Calculated properties

Task: estimate the LDA result for a (110)-oriented surface of B1 aluminum nitride (film thickness 10.0 Å) (remark: doubtful: it includes the strain energy of another functional's geometry).
Answer: surface energy 3.84 J/m²

Task: estimate the MACE-MPA-0 (machine-learned potential) result for a neutral Hf vacancy in Hf2Zr2C3N in R-3m (32-atom cell, from the pure elements).
Answer: formation energy 6.22 eV

Q: What does SCAN give for Pb_Ga (site 1 of 2) in Ga3 In1 N4 in Amm2 (8.33% Pb doping, in-plane biaxial strain of -0.5%, (010) orientation (pseudocubic {110})) (remark: doubtful)?
A: The computed widest gap near the Fermi level is 0.505 eV.
As measured, Ga3 In1 N4 (alloy, P63mc) has a band gap of 2.55 eV (film, 105 nm, 295 K, optical transmission).

Q: What does PBE+D3(BJ) give for Mg_Li⁰ (site 1 of 5) in Li4 Mg2 Si1 Sn1 in Cmm2 (32-site supercell) (remark: doubtful)?
A: The net spin moment of the cell is 0.000 μB and the largest spin moment on one atom is 0.000 μB.

Q: What does PBEsol give for Ge2 Mg6 Si1 in Immm?
A: The volume is 21.3 Å³ per atom.

Task: estimate the rigid-ion Morse (force field) result for a (001)-oriented surface of Ge1 O4 Sn1 in P2₁/c (film thickness 7.5 Å).
Answer: surface energy 2.16 J/m²

Task: estimate the r2SCAN result for a (001)-oriented surface of MnP-type palladium monogermanide (film thickness 6.3 Å).
Answer: work function 4.45 eV

Q: What does PBE give for a neutral Ru vacancy in RuWN2 in P3m1 (36-atom cell, from the pure elements)?
A: The formation energy is 1.21 eV.

Q: What does PBE+D3(BJ) give for V_Se⁰ (next to 2 Mo and 1 Ta) in Mo2 Se8 Ta1 W1 in Pmm2 (24-site supercell)?
A: The density of states within about 0.4 eV of the Fermi level is 0.234 states/eV per atom.

Task: estimate the r2SCAN result for delafossite copper indium oxide in R-3m.
Answer: computed band gap 0.68 eV

Task: estimate the PBE result for V_As⁰ (next to 4 Ga) in As2 Ga3 In1 Sb2 in P3m1 (biaxially strained by +1.6% in the (0001) plane, cell of 32 atoms) (remark: doubtful).
Answer: net spin moment of the cell 0.270 μB and largest spin moment on one atom 0.018 μB

Q: What does MACE-MPA-0 (machine-learned potential) give for Bᵢ⁰ in Al1 Cu1 Ti2 in P4/mmm (32-atom cell, chemical potentials of the pure elements)?
A: The formation energy is 0.04 eV.

Task: estimate the PBEsol result for antifluorite lithium oxide.
Answer: volume 8.0 Å³ per atom
As measured, it has a volume of 8.22 Å³/atom (diffraction).

Task: estimate the PBE+D3(BJ) result for a freestanding sheet of Au1 Ga1 S2 in R3m (4 monolayers).
Answer: computed band gap 0.00 eV

Q: What does LAK give for a freestanding sheet of Bi1 Sb3 Te6 in Pm (2 monolayers)?
A: The electron affinity is 4.08 eV.

Q: What does PET-OMAD-S (machine-learned potential) give for Al8 In1 N12 Sc1 Y2 in Cm?
A: The transverse speed of sound in a polycrystal is 4.368 km/s and the elastic Debye temperature is 633.8 K.